- barium cadmium sulfide (BaCdS2) in Pnma, #62: r2SCAN meta-GGA ground-state exciton binding energy including lattice screening 0.0351 eV, ground-state exciton radius with lattice screening 14.9 Å, phonon energy ħω below which 90% of the lattice screening arises 38 meV, relative lowering of the ground-state exciton binding energy by lattice polarization 70 %, Eb(direct exciton)/ħω(highest polar phonons) 0.92
- monticellite (CaMgSiO4) in Pnma: r2SCAN meta-GGA magnetic moment per atom 0.0 μB/atom
- barium calcium titanium oxide (BaCaTi2O6) in R3, #146: HSE06 hybrid DFT theoretical band gap 4.2 eV
- Rb2CaSnO4 in P21/m: DD-r²SCANH with spin-orbit coupling theoretical band gap 6.1 eV
- post-perovskite calcium iridate: r²SCAN+rVV10 (remark: the magnetic order is undecided) site magnetic moment (max.) 0.41 Bohr magnetons, Js 0.00 T, abs((N_↑ − N_↓)/(N_↑ + N_↓)) at EF 0.0 %, energy gain of the FM state over the most stable alternative spin configuration -3 meV per magnetic atom [expt.: saturation moment per atom 0.008 μB (polycrystal, 5 K, SQUID magnetometry)]
- strontium magnesium bismuth hydride (SrMgBiH) in R-3m, #166, element: Sr: PBEsol, harmonic PBEsol frequency of the lowest zone-center optical mode (imaginary given as negative) 52 cm^-1, highest Γ-point phonon frequency without LO-TO splitting (PBEsol) 1078 cm^-1, minimum phonon wavenumber over wave vectors that double the unit cell (DFT-PBEsol, negative when imaginary) 28 cm^-1, PBEsol frequency of the most unstable phonon mode (negative, or 0 if no mode is unstable) 0 cm^-1, maximum phonon frequency (PBEsol) 1112 cm^-1, PBEsol mean phonon frequency ⟨ω⟩ 273 cm^-1
- copper zinc hafnium telluride (Cu2ZnHfTe4) in P-42m, #111: DFT (PBE) density 6.35 g/cm³, E_hull (compound itself excluded from the hull) 24 meV per atom, cohesion energy 3.47 eV per atom
- sodium copper phosphide (Na2CuP) in Cmcm, #63: r2SCAN meta-GGA cell volume per atom 19 Å³/atom [expt.: volume 20.05 Å³/atom (diffraction)]
- La-Ac-Tl-In compound La4Ac2TlIn in I4/mmm, #139: r²SCAN+rVV10 theoretical band gap 0.0 eV
- tritellurium dichloride in P21/c, #14: HSE06 hybrid DFT theoretical band gap 2.0 eV [expt.: band gap 1.35 eV (single crystal, electrical conductivity vs temperature)]
- cadmium zinc oxide (Cd2ZnO3) in R3m, #160: r2SCAN meta-GGA density 7.22 g/cm³, cohesion energy 3.31 eV per atom, DOS at the Fermi level 0.009 per eV per atom
- mercurous tungstate in C2/c, #15: r²SCAN+rVV10 conduction-band density of states effective mass 1.49 m0, effective electron mass mn* in the direction of lowest mass 0.30 m0, effective electron mass mn* in the direction of largest mass 2.94 m0, vertical energy gap from the conduction band edge to the next band up 0.41 eV, density of states effective mass of holes mdh 2.69 m0, smallest principal effective mass of holes 0.75 m0
- potassium sodium niobium oxide (K2NaNbO4) in Amm2, #38: r2SCAN meta-GGA density 3.13 g/cm³, cohesion energy 4.78 eV per atom
- CsAg2AuS2 in C2/m: r²SCAN+rVV10 magnetic moment per atom 0.0 μB/atom
- beryllium tantalum nitride (Be2TaN3) in P-3m1, #164: r2SCAN meta-GGA cell volume per atom 9 Å³/atom
- Th5Ge3 in P63/mcm: r2SCAN meta-GGA majority-minus-minority spin polarisation of the current 0.0 %, minimum plasma energy ħω_p over all directions 2.44 eV, maximum directional plasma frequency ωp,max 3.60 eV, bulk resistivity times mean free path, ρ0λ 25.8 10⁻¹⁶ Ω m², product of bulk resistivity and mean free path along the most favourable axis 17.0 10⁻¹⁶ Ω m², worst-axis ρλ product 34.9 10⁻¹⁶ Ω m²
- KGa3Ge in I4mm: r2SCAN meta-GGA cell volume per atom 22 Å³/atom
- calcium yttrium silicide (CaY4Si3) in P-31m, #162: r2SCAN meta-GGA cell volume per atom 25 Å³/atom
- GeOsS in Pmn21, #31: r2SCAN meta-GGA static εr 27
- TlIF6 in R-3: r²SCAN+rVV10 density 5.75 g/cm³, E_hull (compound itself excluded from the hull) 60 meV per atom, cohesion energy 2.89 eV per atom
- Ac2CCl2 in R-3m, #166: HSE06 hybrid DFT theoretical band gap 1.1 eV
- strontium disulfide in I4/mcm, #140, element: Sr: r²SCAN, harmonic r2SCAN-calculated frequency ω of the softest q = 0 optical phonon (imaginary values given as negative) 87 cm^-1, highest Γ-point phonon frequency without LO-TO splitting (r2SCAN) 485 cm^-1, lowest cell-doubling phonon frequency (r2SCAN, negative if imaginary) 64 cm^-1, softest unstable phonon frequency calculated with the r2SCAN functional (negative, or 0 if there is none) 0 cm^-1, phonon cutoff frequency from r2SCAN 485 cm^-1, phonon DOS centroid (r2SCAN) 188 cm^-1 [expt.: SrS2 (C2/c): highest zone-centre phonon 474 cm⁻¹ (nanostructure, Raman)]
- Li2(N3)Cl in C2/m: r2SCAN meta-GGA magnetic moment per atom 0.0 μB/atom
- rubidium gold chloride (RbAuCl3) in C2/m, #12: r²SCAN+rVV10 with independent particles and HSE06's gap (remark: on HSE06's gap) maximum theoretical power conversion efficiency (PCE) of a solar absorber layer 30 nm thick 18.9 %, optical absorption coefficient α at 589 nm 44.80 per μm
- Pd-Cu-Al compound PdCuAl4 in P4/mmm, #123: r2SCAN meta-GGA width of the hyperbolic energy window 0.00 eV, chroma √(a*² + b*²) 26, L* value 78, a* (CIE 1976 L*a*b*) 22, b* value 14, lowest plasma energy ħω_p over all polarisations 7.31 eV
- LiCuGeS3 in Cmc21, #36: r2SCAN meta-GGA theoretical band gap 0.0 eV
- Zn4InGaO7 in P63/mmc: r²SCAN+rVV10 magnetic moment per atom 0.0 μB/atom
- calcium beryllium phosphide (CaBe2P2) in P-3m1, #164: r²SCAN, quasi-harmonic to first order mean linear thermal expansion coefficient at 300 K from r2SCAN 10.5 ppm/K, average linear thermal expansion coefficient from 300 to 1000 K calculated with r2SCAN 12.2 ppm/K, thermodynamic Gruneisen parameter γth at T = 300 K from the r2SCAN meta-GGA 1.25
- lithium antimonide (Li2Sb) in P-62c, #190: r2SCAN meta-GGA formation enthalpy -0.7 eV per atom
- zirconia in Pbcn, #60: r2SCAN meta-GGA pressure coefficient of the mean refractive index 1.96 10⁻³ per GPa, stress-optical constant C_max 13.61 per TPa, largest longitudinal-mode acousto-optic figure of merit 1.65 10⁻¹⁵ s³/kg, largest Brillouin scattering figure of merit n⁷p²/ρv 121.4 10⁻⁹ m² s/kg
- sodium disilicate in Cc, #9, gap: G0W0: G0W0@r²SCAN theoretical G0W0 direct quasiparticle gap 8.05 eV
- (H3O)2SnCl6 in P321, #150: r²SCAN+rVV10 Cl EFG Vzz 15.67 10²¹ V/m², chlorine quadrupole asymmetry parameter 0.56, NQR frequency ν(³⁵Cl) 16.26 MHz, CQ(³⁵Cl) 30.96 MHz